Calculated properties

MgMnNi₄Au₂N₂ (I4/mmm) | OFR2 (remark: not the ground state) | density of states within about 0.2 eV of the Fermi energy: 0.519 states/eV per atom | spin polarization near the Fermi level: -3.70 % | maximum spin magnetic moment on a single atom: 3.262 Bohr magnetons
TiPd₇ (Fm-3m), (001) biaxial strain, ε_∥ = +3%, ε_⊥ = 0 | DFT (r2SCAN) | density of states within about 0.2 eV of the Fermi energy: 1.040 states/eV per atom | strain energy per atom: 30.20 meV per atom | mean biaxial stress (tension positive): 10.06 GPa
Pt₃Au₂Cu (P-3m1), ε_[1-100] = -1.5%, uniaxial | DFT (r2SCAN) | density of states within about 0.2 eV of the Fermi energy: 0.482 states/eV per atom | strain energy per atom: 2.442 meV per atom | σ (uniaxial, tension positive): -3.413 GPa
ZrNbAs (P4/nmm) | optB88-vdW | density of states within about 0.2 eV of the Fermi energy: 0.604 states/eV per atom
AgCoB (P4/nmm), at the lattice parameters of MgCoB | DFT (r2SCAN) | density of states within about 0.2 eV of the Fermi energy: 0.435 states/eV per atom | directionally averaged bare plasma frequency: 4.889 eV | unscreened plasma energy in the basal plane: 4.948 eV | c-axis unscreened plasma energy: 4.768 eV | mean ρ_0 × λ over crystal directions: 10.73 10⁻¹⁶ Ω m² | in-plane ρλ product: 10.66 10⁻¹⁶ Ω m²
La₇Tl (Fm-3m) | DFT-PBEsol | density of states within about 0.2 eV of the Fermi energy: 1.248 states/eV per atom
LuCoIrGe2 (I-4m2), +0.75% biaxial strain in the (001) plane | DFT (LDA) | density of states within about 0.2 eV of the Fermi energy: 0.529 states/eV per atom
Ba₂LiAuAs₂ (P-6m2), biaxially strained by +2% in the (10-10) plane | DFT-PBEsol | density of states within about 0.2 eV of the Fermi energy: 0.023 states/eV per atom | strain energy per atom: 5.994 meV per atom | mean biaxial stress (tension positive): 1.776 GPa
Ca3Ag2Si (P4/mmm), on the lattice of Ca3Ag2Ga | DFT-PBEsol | density of states within about 0.2 eV of the Fermi energy: 0.488 states/eV per atom | directionally averaged bare plasma frequency: 5.328 eV | unscreened plasma energy in the basal plane: 5.838 eV | c-axis unscreened plasma energy: 4.122 eV | mean ρ_0 × λ over crystal directions: 13.29 10⁻¹⁶ Ω m² | in-plane ρλ product: 10.72 10⁻¹⁶ Ω m²
TaMo2Pt (P42/mmc) | SCAN+rVV10 | density of states within about 0.2 eV of the Fermi energy: 1.027 states/eV per atom
BaAu₂BP (I4mm) | DFT-PBEsol | density of states within about 0.2 eV of the Fermi energy: 0.294 states/eV per atom | elastic stiffness coefficient c11: 130.5 GPa | elastic stiffness coefficient c12: 45.59 GPa | elastic stiffness coefficient c13: 42.51 GPa | elastic stiffness coefficient c33: 51.48 GPa | elastic stiffness coefficient c44: 5.27 GPa
LaYGe₂ (Amm2) | optPBE-vdW | density of states within about 0.2 eV of the Fermi energy: 0.716 states/eV per atom | mean carrier speed at the Fermi energy: 3.322 10⁵ m/s
Ca2Rh3Li (R-3m) | r²SCAN+D3(BJ) | density of states within about 0.2 eV of the Fermi energy: 0.633 states/eV per atom | spin polarization near the Fermi level: -52.93 % | maximum spin magnetic moment on a single atom: 0.373 Bohr magnetons
NbNi₂ (Cmcm), biaxially strained by +0.8% in the (001) plane | rMGGAC (remark: doubtful: the run may have ended in a false, metastable or unconverged electronic or spin state) | density of states within about 0.2 eV of the Fermi energy: 0.618 states/eV per atom
L12 CrPt3 (Pm-3m), +1.5% biaxial strain in the (001) plane | WC | density of states within about 0.2 eV of the Fermi energy: 1.266 states/eV per atom | mean carrier speed at the Fermi energy: 2.826 10⁵ m/s | spin polarization near the Fermi level: 57.13 % | maximum spin magnetic moment on a single atom: 2.712 Bohr magnetons [observed: unstrained CrPt3 (Pm-3m): ordered moment = 2.88 μB (for Cr, polarized neutron diffraction)]
TiNiZnIn (F-43m) | BEEF-vdW | density of states within about 0.2 eV of the Fermi energy: 0.567 states/eV per atom | mean carrier speed at the Fermi energy: 3.628 10⁵ m/s